Simulation summary

When Cd₂MgS₃ [P3m1] is calculated with WC, the hole effective mass (harmonic mean over directions) is 0.392 mₑ.

We ran PET-OMAD-S (machine-learned potential) on ZnRhCa [Imma] and found that its bulk elastic modulus is 93 GPa.

When Pd₅ZnAs [P4/mmm] is calculated with r2SCAN-L, the ΔEf is -0.38 eV atom⁻¹.

When ScCuIn [F-43m] (on the lattice of ScZnIn) is calculated with PBEsol, the electron-phonon coupling strength λ is 0.602 and the electron mean free path at 300 K is 3.042 nm.

When ordered Ba₀.₇₅Sr₀.₂₅Sn₂ [Pmn2₁] is calculated with r2SCAN, the ΔEf is -0.63 eV atom⁻¹.

We ran r2SCAN on In₂Rh [Cmc2₁] (ε = +3% along [001], all other strain components zero) (remark: without LO-TO splitting) and found that its top zone-centre optical mode is 207 1/cm.

When InTlCa₂Br₅Cl [P1] is calculated with r2SCAN+SOC, the average electron effective mass is 1.25 mₑ.

We ran r2SCAN on Ni₅Mn [Cmmm] and found that its mean atomic volume is 11.0 Å3/atom.

We ran r2SCAN on AgAu₅ [P-62m] and found that its ΔEf is -0.03 eV atom⁻¹.

We ran r2SCAN on ordered CsNa₀.₅Li₀.₅Te₀.₇₅Se₀.₂₅ [Fmm2] and found that its mean atomic volume is 36.8 Å3/atom.

We ran PBEsol on ordered Mg₀.₂₅Cd₀.₇₅S₀.₇₅Se₀.₂₅ [P3m1] (+1.2% biaxial strain parallel to (0001)) and found that its lowest Γ-point phonon frequency excluding acoustic modes (imaginary reported as negative) is 32.21 1/cm.

When Sn₂Ta [I4/mcm] is calculated with r2SCAN-L, the ΔEf is 0.06 eV atom⁻¹.

When ZnCuIrSr [R3m] is calculated with PBEsol, the bulk elastic modulus is 72 GPa.

When CdBa₂TeO₆ [R-3] (+1.2% biaxial strain parallel to (0001)) is calculated with HSE06, the calculated E_gap is 2.84 eV. Experimentally, unstrained CdBa2TeO6 (I4/m) has a band gap of 3.3 eV (powder, diffuse reflectance).

We ran PBEsol on Mg₃BeTe₃S [Cm] and found that its ε∞ (isotropic average) is 5.796 and its mean long-wavelength refractive index is 2.408.

We ran PBEsol on B19 PtV [Pmma] (under uniaxial strain of +1.6% in the [010] direction) and found that its mean atomic volume is 13.9 Å3/atom. As measured, unstrained PtV (P4/mmm) has a volume of 14.08 Å³/atom (diffraction).